[r²SCAN] MgCo4P [R3m]: theoretical band gap = 0.00 eV
[HSE06] trigonal thallium pyrovanadate [P-3m1, no. 164]: theoretical band gap = 3.26 eV
[HSE06] trigonal LuAsOBr [P-3m1, no. 164]: theoretical band gap = 2.14 eV
[r2SCAN+rVV10] tetragonal KCoO2 [P4_12_12, no. 92]: theoretical band gap = 0.62 eV
[r²SCAN] orthorhombic LiGe2N3 [Imm2, no. 44]: theoretical band gap = 2.25 eV [experiment: LiGe2N3 (Cmc21): band gap 4.16 eV]
[r²SCAN] trigonal RbBe2F5 [P321, no. 150]: theoretical band gap = 7.99 eV
[HSE06] Rb2SnI6 [P4/mnc]: theoretical band gap = 1.38 eV
[HSE06] Cu2CdGeTe4 [I-42m]: theoretical band gap = 0.68 eV
[r2SCAN+rVV10] tetragonal EuSnBi [I4_1/amd, no. 141]: theoretical band gap = 0.00 eV
[DD-r2SCANH with spin-orbit coupling] orthorhombic CsAgTe [Pnma, no. 62]: theoretical band gap = 3.17 eV
[HSE06] PdPt2I6 [Pnnm]: theoretical band gap = 1.58 eV
[DD-r2SCANH] monoclinic Si3O5(OH)2 [C2, no. 5]: theoretical band gap = 10.55 eV
[r2SCAN+rVV10] monoclinic KPd2Br5 [C2/c, no. 15]: theoretical band gap = 0.68 eV
[HSE06 with spin-orbit coupling] monoclinic Li2PtS2 [C2/m, no. 12]: theoretical band gap = 1.78 eV
[HSE06] tetragonal thallium(I) orthovanadate [P4_1, no. 76]: theoretical band gap = 3.39 eV
[HSE06] monoclinic TlAgCdSe2 [P2_1/m, no. 11]: theoretical band gap = 1.07 eV